{"compound": "Ba₂ZrPbO₆ (barium zirconium lead oxide)", "space_group": "P4/mmm", "method": "GGA-PBE", "elastic constant C33 [GPa]": 242.2, "elastic constant C44 [GPa]": 69.13, "Poisson's ratio (Hill average)": 0.254, "longitudinal speed of sound in a polycrystal [km/s]": 5.655, "transverse speed of sound in a polycrystal [km/s]": 3.249, "elastic Debye temperature [K]": 429.4}
{"compound": "wurtzite AlAs", "method": "r2SCAN+D3(BJ)", "elastic constant C33 [GPa]": 164.8, "elastic constant C44 [GPa]": 35.58, "Poisson's ratio (Hill average)": 0.266, "Vickers hardness (empirical estimate) [GPa]": 6.591, "longitudinal speed of sound in a polycrystal [km/s]": 6.051, "transverse speed of sound in a polycrystal [km/s]": 3.418, "experiment": "AlAs (F-43m): longitudinal speed of sound = 5.7 km/s (approximate, derived from GaAs/AlAs superlattice line frequencies with elastic model, along growth axis, Raman folded acoustic phonons); AlAs (zincblende, F-43m): Poisson's ratio = 0.3, Vickers hardness = 5 GPa"}
{"compound": "InGaNAs", "space_group": "P3m1", "method": "GGA-PBE", "elastic constant C33 [GPa]": 140.7, "elastic constant C44 [GPa]": 26.73, "Poisson's ratio (Hill average)": 0.355, "Vickers hardness (empirical estimate) [GPa]": 3.210, "longitudinal speed of sound in a polycrystal [km/s]": 4.080, "transverse speed of sound in a polycrystal [km/s]": 1.934}
{"compound": "1T-PtS₂", "method": "r2SCAN+D3(BJ)", "elastic constant C33 [GPa]": 24.94, "elastic constant C44 [GPa]": 26.48, "Poisson's ratio (Hill average)": 0.210}
{"compound": "LiSr₃NbO₆ (lithium strontium niobium oxide)", "space_group": "R-3c", "method": "GGA-PBE", "elastic constant C33 [GPa]": 172.9, "elastic constant C44 [GPa]": 40.47, "Poisson's ratio (Hill average)": 0.280, "longitudinal speed of sound in a polycrystal [km/s]": 5.653, "transverse speed of sound in a polycrystal [km/s]": 3.123, "elastic Debye temperature [K]": 425.9}
{"compound": "KClF₄", "space_group": "I4/mcm", "method": "GGA-PBEsol", "elastic constant C33 [GPa]": 37.36, "elastic constant C44 [GPa]": 9.67, "Poisson's ratio (Hill average)": 0.325, "longitudinal speed of sound in a polycrystal [km/s]": 3.618, "transverse speed of sound in a polycrystal [km/s]": 1.843, "elastic Debye temperature [K]": 240.0}
{"compound": "ZrSnTe (zirconium tin telluride)", "space_group": "P4/nmm", "method": "LDA", "elastic constant C33 [GPa]": 193.5, "elastic constant C44 [GPa]": 64.26, "Poisson's ratio (Hill average)": 0.228, "longitudinal speed of sound in a polycrystal [km/s]": 4.779, "transverse speed of sound in a polycrystal [km/s]": 2.835, "elastic Debye temperature [K]": 327.8}
{"compound": "hcp Tc", "space_group": "P6₃/mmc", "method": "GGA-PBE", "elastic constant C33 [GPa]": 541.3, "elastic constant C44 [GPa]": 135.4, "Drude plasma energy (mean over directions) [eV]": 8.078, "Drude plasma energy (in the basal plane) [eV]": 7.490, "Drude plasma energy (along c) [eV]": 9.141, "resistivity times mean free path, ρλ (mean over directions) [10⁻¹⁶ Ω m²]": 4.912}
{"compound": "ScGa₂AlO₆ (scandium gallium aluminum oxide)", "space_group": "R3", "method": "GGA-PBE", "elastic constant C33 [GPa]": 296.1, "elastic constant C44 [GPa]": 77.57, "Poisson's ratio (Hill average)": 0.301, "longitudinal speed of sound in a polycrystal [km/s]": 7.826, "transverse speed of sound in a polycrystal [km/s]": 4.176, "elastic Debye temperature [K]": 640.7}
{"compound": "Na₂PdC₂ (sodium palladium carbide)", "space_group": "P-3m1", "method": "r²SCAN", "elastic constant C33 [GPa]": 359.3, "elastic constant C44 [GPa]": 9.41, "Poisson's ratio (Hill average)": 0.310, "longitudinal speed of sound in a polycrystal [km/s]": 4.883, "transverse speed of sound in a polycrystal [km/s]": 2.565, "elastic Debye temperature [K]": 326.4}
{"compound": "GeSnO₂", "space_group": "P4mm", "method": "r²SCAN", "elastic constant C33 [GPa]": 33.45, "elastic constant C44 [GPa]": 22.84}
{"compound": "HfZrO4", "space_group": "I-4m2", "method": "r²SCAN", "elastic constant C33 [GPa]": 232.4, "elastic constant C44 [GPa]": 24.28, "Poisson's ratio (Hill average)": 0.389, "longitudinal speed of sound in a polycrystal [km/s]": 6.214, "transverse speed of sound in a polycrystal [km/s]": 2.646, "elastic Debye temperature [K]": 367.8}
{"compound": "In₂BP₂As", "space_group": "P3m1", "method": "GGA-PBEsol", "elastic constant C33 [GPa]": 180.5, "elastic constant C44 [GPa]": 28.81, "Poisson's ratio (Hill average)": 0.348, "Vickers hardness (empirical estimate) [GPa]": 3.679}
{"compound": "Cd₂ZnSe₃ (cadmium zinc selenide)", "space_group": "I-4m2", "method": "GGA-PBE", "elastic constant C33 [GPa]": 64.94, "elastic constant C44 [GPa]": 24.11, "Poisson's ratio (Hill average)": 0.336, "longitudinal speed of sound in a polycrystal [km/s]": 3.700, "transverse speed of sound in a polycrystal [km/s]": 1.838, "elastic Debye temperature [K]": 203.1}
{"compound": "Li₃As (lithium arsenide)", "space_group": "P6₃/mmc", "method": "LDA", "elastic constant C33 [GPa]": 101.8, "elastic constant C44 [GPa]": 23.54, "Poisson's ratio (Hill average)": 0.169, "longitudinal speed of sound in a polycrystal [km/s]": 5.679, "transverse speed of sound in a polycrystal [km/s]": 3.585, "elastic Debye temperature [K]": 474.4}
{"compound": "InGaSe₂ (indium gallium selenide)", "space_group": "R3m", "method": "LDA", "elastic constant C33 [GPa]": 33.53, "elastic constant C44 [GPa]": 10.91, "Poisson's ratio (Hill average)": 0.253}
{"compound": "2H-WSe₂", "method": "LDA", "elastic constant C33 [GPa]": 77.83, "elastic constant C44 [GPa]": 26.97, "Poisson's ratio (Hill average)": 0.196, "experiment": "WSe2 (2H, P63/mmc): C33 = 52.1 GPa (few layers, 300 K, Raman spectroscopy with linear chain analysis), C44 = 18.6 GPa (few layers, 300 K, Raman spectroscopy with linear chain analysis)"}
{"compound": "Ga₂Cs₂SO₃", "space_group": "R-3m", "method": "LDA", "elastic constant C33 [GPa]": 99.32, "elastic constant C44 [GPa]": 18.76, "Poisson's ratio (Hill average)": 0.345, "longitudinal speed of sound in a polycrystal [km/s]": 4.694, "transverse speed of sound in a polycrystal [km/s]": 2.286, "elastic Debye temperature [K]": 275.2}
{"compound": "MoSSe", "space_group": "P-3m1", "method": "LDA", "elastic constant C33 [GPa]": 71.07, "elastic constant C44 [GPa]": 24.88, "Poisson's ratio (Hill average)": 0.207}
{"compound": "CsCdSb", "space_group": "P4/nmm", "method": "r2SCAN+D4", "elastic constant C33 [GPa]": 29.85, "elastic constant C44 [GPa]": 5.49, "Poisson's ratio (Hill average)": 0.295, "longitudinal speed of sound in a polycrystal [km/s]": 2.465, "transverse speed of sound in a polycrystal [km/s]": 1.330, "elastic Debye temperature [K]": 133.2}
{"compound": "InAlO₃ (indium aluminum oxide)", "space_group": "P6₃/mmc", "method": "GGA-PBEsol", "elastic constant C33 [GPa]": 318.1, "elastic constant C44 [GPa]": 114.9, "Poisson's ratio (Hill average)": 0.299, "longitudinal speed of sound in a polycrystal [km/s]": 7.432, "transverse speed of sound in a polycrystal [km/s]": 3.977, "elastic Debye temperature [K]": 595.9}
{"compound": "Cs2ThF6", "space_group": "P-62m", "method": "GGA-PBEsol", "elastic constant C33 [GPa]": 114.3, "elastic constant C44 [GPa]": 12.70, "Poisson's ratio (Hill average)": 0.326, "longitudinal speed of sound in a polycrystal [km/s]": 3.356, "transverse speed of sound in a polycrystal [km/s]": 1.705, "elastic Debye temperature [K]": 213.6}
{"compound": "GaSr₂SbO₆", "space_group": "P4/mmm", "method": "r²SCAN", "elastic constant C33 [GPa]": 251.1, "elastic constant C44 [GPa]": 103.0, "Poisson's ratio (Hill average)": 0.234, "longitudinal speed of sound in a polycrystal [km/s]": 6.993, "transverse speed of sound in a polycrystal [km/s]": 4.122, "elastic Debye temperature [K]": 588.0}
{"compound": "Ba2ZrSnO6", "space_group": "P4/mmm", "method": "GGA-PBEsol", "elastic constant C33 [GPa]": 296.9, "elastic constant C44 [GPa]": 91.10}